DFT results

| crystal | space group | system | theory | remark | result | expt. |
|---|---|---|---|---|---|---|
| Nb$_{2}$W$_{2}$CN$_{3}$ | Pm | neutral interstitial H (H$_\text{i}$), 24-atom cell, μ$_{i}$ = μ$_{i}$(pure element) | PET-MAD-S 1.6 (machine-learned potential) | - | energy of formation 0.86 eV | - |
| (0001) Hf$_{3}$Sb surface | P6$_{3}$/mmc | film thickness 10.3 Å | DFT-PBE | - | work function Φ 4.08 eV | - |
| MoRe$_{3}$S$_{4}$Te$_{4}$ | R3m | neutral Te vacancy (VTe) (next to 3 Re), 24-atom supercell | DFT-PBE | doubtful | D(E) averaged from about 0.4 eV below to about 0.4 eV above E$_{F}$ 0.326 states/eV per atom | - |
| Sn$_{3}$Ge$_{5}$S$_{3}$Se$_{5}$ | Pm | freestanding sheet, 2-layer slab | HSE06@PBE | doubtful | electron affinity (EA) 3.85 eV | - |
| LiBiSeTe | Pmn21 | - | DFT-PBEsol | - | V/N 26.8 A^3/atom | - |
| Al5InN6 | C2/m | - | PET-MAD-S 1.6 (machine-learned potential) | - | V/N 9.0 A^3/atom | - |
| InGaSeTe | R3m | I atom occupying a Se lattice site (ISe), 1 in every 7, with +1% equibiaxial strain parallel to (0001) in the ordered crystal's frame | PBE+D3(BJ) | - | calculated energy gap between occupied and unoccupied states 0.000 eV | - |
| LiNbO3-type lithium metatantalate | - | - | DFT-r2SCAN | - | V/N 10.5 A^3/atom | volume 10.56 Å³/atom (diffraction) |
| rhombohedral antimony(III) selenide | - | freestanding sheet, 3-layer slab | HSE06+D3(BJ) | - | electron affinity (EA) 4.90 eV | Sb2Se3 (Pnma): electron affinity 4.15 eV |
| GaAlN$_{2}$ | P4/mmm | neutral Ga vacancy (VGa), biaxially strained by +0.8% in the (001) plane, supercell of 32 atoms, pure-element chemical potentials | r2SCAN+D3(BJ) | doubtful: it includes the strain energy of another functional's geometry | energy of formation 5.18 eV | - |
| LiNbO3-type magnesium metasilicate | - | neutral Mg vacancy (VMg), 40-atom cell, μ$_{i}$ = μ$_{i}$(pure element) | SevenNet-0+D3(BJ) (machine-learned potential) | - | energy of formation 7.84 eV | - |
| InGa$_{2}$P$_{3}$ | P6$_{3}$mc | neutral Ga antisite on the P site (GaP) (next to 4 Ga), 36-atom supercell | DFT-HSE06 | doubtful: the moment doesn't fit the electron count, so bands are partly filled on this k-mesh | calculated widest DOS gap near the Fermi level E$_{F}$ 0.526 eV; calculated energy gap between occupied and unoccupied states 0.000 eV; total magnetic moment per cell 1 μ_B; highest spin magnetic moment among all atomic sites 0.162 μ_B | - |